According to DFT-HSE06, the (10-10) surface of BaTlSb (P63mc) (8.4 Å film) has an E_vac − E_CBM of 2.7 eV. At the HISS level, the SrPtGe (001) surface (No. 198) (13.2 Å film) shows a calculated E_gap of 0.0 eV. According to PET-OMat-S (machine-learned potential), Mn₂IrPtSn₂ (No. 115) has a cell volume per atom of 20 Å³/atom. At the DFT (LDA) level, Na₂TiTeO₆ (No. 148) shows a hole effective mass (harmonic mean over directions) of 2.216 m_e. According to DFT-r2SCAN, B incorporated on the C sublattice (B_C) in Cr₄AuGaC₂ (No. 187) (1 in 8) (remark: doubtful: the cells may be in different spin or electronic states, so their differences needn't come from the stated change) has an electronic density of states near the Fermi level (within about 0.4 eV) of 0.684 states/eV per atom. According to DFT-HSE06, the TiNbMoAl (110) surface (No. 99) (9.2 Å film) has a vacuum work function of 4.7 eV. At the DFT-r2SCAN level, Pd incorporated on the Si sublattice (Pd_Si) in wurtzite-stannite MgCu₂SiS₄ (1 in 4) shows a calculated widest DOS gap near the Fermi level EF of 1.718 eV and a calculated HOMO-LUMO energy gap ΔEHL of 0.103 eV. When undoped MgCu2SiS4 (Pmn21) is measured, the band gap is 3.2 eV (powder, UV/Vis/NIR diffuse reflectance). According to r²SCAN+rVV10, Pb substituting for In in TiCu9In2 (R-3m) (1 in 8) has an electronic density of states near the Fermi level (within about 0.4 eV) of 0.485 states/eV per atom. At the DFT-r2SCAN level, Mg₂CdZnSe₄ (No. 121) shows a hole effective mass (harmonic mean over directions) of 0.408 m_e. At the r²SCAN+rVV10 level, Sb incorporated on the Te sublattice (Sb_Te) (site 6 of 6) in HfMo₃Se₂Te₆ (No. 156) (1 in 24) shows an electronic density of states near the Fermi level (within about 0.4 eV) of 0.225 states/eV per atom. At the HSE06+D3(BJ) level, TaS2 (R-3m) shows a calculated E_gap of 0.0 eV. According to DFT-PBEsol, a neutral interstitial He atom (Heᵢ) in Ti₂VB₂ (No. 127) (30-atom cell) has an electronic density of states near the Fermi level (within about 0.4 eV) of 0.783 states/eV per atom.